{"formula": "trigonal tellurium", "sg": "P3₁21, #152", "xc": "PBE+D4", "remark": "without LO-TO splitting", "highest phonon wavenumber at q = 0 (without LO–TO splitting) [1/cm]": 127, "measured": "highest zone-centre phonon = 141.1 cm⁻¹ (hexagonal (trigonal) tellurium, Raman)"}
{"formula": "FePd4", "sg": "R-3m", "xc": "MACE-MPA-0 (machine-learned potential)", "remark": "without LO-TO splitting", "highest phonon wavenumber at q = 0 (without LO–TO splitting) [1/cm]": 254}
{"formula": "MgTiO3", "sg": "C2/m", "case": "+4.5% biaxial strain in the (001) plane", "xc": "MACE-MPA-0+D3(BJ) (machine-learned potential)", "remark": "without LO-TO splitting", "highest phonon wavenumber at q = 0 (without LO–TO splitting) [1/cm]": 794, "measured": "unstrained MgTiO3 (R-3): highest zone-centre phonon = 714 cm⁻¹ (powder, 293 K, Raman spectroscopy)"}
{"formula": "Na₄AsBr", "sg": "I4/mmm, #139", "case": "-1% isotropic strain within the (001) plane", "xc": "vdW-DF-C09", "remark": "without LO-TO splitting", "highest phonon wavenumber at q = 0 (without LO–TO splitting) [1/cm]": 223}
{"formula": "vacancy-ordered double perovskite potassium hexabromoplatinate(IV)", "sg": "Fm-3m, #225", "case": "+1.5% isotropic strain within the (001) plane", "xc": "DFT-LDA", "remark": "without LO-TO splitting", "highest phonon wavenumber at q = 0 (without LO–TO splitting) [1/cm]": 248, "measured": "unstrained K2PtBr6 (cubic, Fm-3m): highest zone-centre phonon = 251 cm⁻¹ (powder, infrared and INS)"}
{"formula": "InGaS₃", "sg": "I4/mcm, #140", "xc": "MACE-MPA-0 (machine-learned potential)", "remark": "without LO-TO splitting", "highest phonon wavenumber at q = 0 (without LO–TO splitting) [1/cm]": 367}
{"formula": "Ga₅P₂As₂Sb", "sg": "I-4m2, #119", "xc": "GFN1-xTB (tight binding)", "remark": "without LO-TO splitting", "highest phonon wavenumber at q = 0 (without LO–TO splitting) [1/cm]": 319}
{"formula": "Ba₂LaSbO₆", "sg": "R-3, #148", "case": "-1% isotropic strain within the (0001) plane", "xc": "PET-OMat-S (machine-learned potential)", "remark": "without LO-TO splitting", "highest phonon wavenumber at q = 0 (without LO–TO splitting) [1/cm]": 692}
{"formula": "hcp ruthenium", "sg": "P6₃/mmc, #194", "xc": "GFN1-xTB (tight binding)", "remark": "without LO-TO splitting", "highest phonon wavenumber at q = 0 (without LO–TO splitting) [1/cm]": 197}
{"formula": "arsenic telluride", "case": "atomically thin sheet", "xc": "DFT (PBEsol)", "remark": "without LO-TO splitting", "highest phonon wavenumber at q = 0 (without LO–TO splitting) [1/cm]": 210}
{"formula": "gallium selenide", "case": "atomically thin sheet, in-plane ε_xx = ε_yy = +1.6%", "xc": "LAK", "remark": "without LO-TO splitting", "highest phonon wavenumber at q = 0 (without LO–TO splitting) [1/cm]": 308}
{"formula": "MoSTe", "sg": "R3m, #160", "xc": "DFT-LDA", "remark": "without LO-TO splitting", "highest phonon wavenumber at q = 0 (without LO–TO splitting) [1/cm]": 422}
{"formula": "AgAl", "sg": "P-6m2, #187", "xc": "PET-OMat-S (machine-learned potential)", "remark": "without LO-TO splitting", "highest phonon wavenumber at q = 0 (without LO–TO splitting) [1/cm]": 248}
{"formula": "CdHgSeTe", "sg": "P3m1", "case": "-1.5% uniaxial strain along [0001], other dimensions held", "xc": "PBE+D3(BJ)", "remark": "without LO-TO splitting", "highest phonon wavenumber at q = 0 (without LO–TO splitting) [1/cm]": 176}
{"formula": "Sr2SnRuO6", "sg": "I4/m", "xc": "MACE-MPA-0 (machine-learned potential)", "remark": "without LO-TO splitting", "highest phonon wavenumber at q = 0 (without LO–TO splitting) [1/cm]": 681}
{"formula": "GeS2", "case": "sheet, +1.6% biaxial strain in its plane", "xc": "SevenNet-l3i5 (machine-learned potential)", "remark": "without LO-TO splitting", "highest phonon wavenumber at q = 0 (without LO–TO splitting) [1/cm]": 404}
{"formula": "AgCuCl₂", "sg": "P3m1, #156", "case": "+2.4% isotropic strain within the (0001) plane", "xc": "RPBE", "remark": "without LO-TO splitting", "highest phonon wavenumber at q = 0 (without LO–TO splitting) [1/cm]": 203}
{"formula": "NaLiSiH₆", "sg": "F-43m, #216", "xc": "PBEsol+D3(BJ)", "remark": "without LO-TO splitting", "highest phonon wavenumber at q = 0 (without LO–TO splitting) [1/cm]": 1978}
{"formula": "strontiofluorite (strontium fluoride)", "xc": "PBE+D4", "remark": "without LO-TO splitting", "highest phonon wavenumber at q = 0 (without LO–TO splitting) [1/cm]": 279, "measured": "highest zone-centre phonon = 383 cm⁻¹ (fluorite, 300 K)"}
{"formula": "CaHgAsI", "sg": "Pmm2, #25", "xc": "DFT (PBEsol)", "remark": "without LO-TO splitting", "highest phonon wavenumber at q = 0 (without LO–TO splitting) [1/cm]": 235}
{"formula": "monoclinic sodium hydroxide", "case": "-2% axial strain in the [100] direction", "xc": "DFT (PBE)", "remark": "without LO-TO splitting", "highest phonon wavenumber at q = 0 (without LO–TO splitting) [1/cm]": 3718}
{"formula": "SnSiO4", "sg": "Cmmm", "case": "+5.4% shear strain between [100] and [001]", "xc": "rigid-ion Morse (force field)", "remark": "without LO-TO splitting", "highest phonon wavenumber at q = 0 (without LO–TO splitting) [1/cm]": 949}
{"formula": "TaSiGe₂", "sg": "P-4m2, #115", "xc": "PET-OMat-S (machine-learned potential)", "remark": "doubtful: it relaxed to a cell whose proportions differ from the given one's by over 8%; without LO-TO splitting", "highest phonon wavenumber at q = 0 (without LO–TO splitting) [1/cm]": 325}
{"formula": "SrBa₂F₆", "sg": "P-3m1, #164", "xc": "DFT (PBEsol)", "remark": "without LO-TO splitting", "highest phonon wavenumber at q = 0 (without LO–TO splitting) [1/cm]": 319}